Calculated properties

* ZrS$_{2}$ (zirconium(IV) sulfide), sheet: r²SCAN calculated band gap 1.58 eV
* Rb2AgPO4 in P21/m, at 9 GPa: PBE0@PBE calculated band gap 5.25 eV
* NbWO$_{4}$ in Cmmm, biaxially strained by +2% in the (001) plane: LAK calculated band gap 0.00 eV
* wurtzite lithium bromide: GGA-PBEsol calculated band gap 4.82 eV; vs lab value: LiBr (Fm-3m): band gap = 7.9 eV
* elpasolite CLLC in Fm-3m: LDA calculated band gap 4.82 eV
* MoO2, sheet, +4% biaxial strain in its plane: GGA-PBE calculated band gap 0.19 eV
* GeWO$_{5}$ in Pmma: LDA calculated band gap 0.00 eV
* MgSiN$_{2}$ (magnesium silicon nitride) in P3m1: r2SCAN0 calculated band gap 3.77 eV; vs lab value: MgSiN2 (wurtzite-type superstructure, orthorhombic, Pna21): band gap = 5.6 eV (powder, X-ray absorption and emission spectroscopy)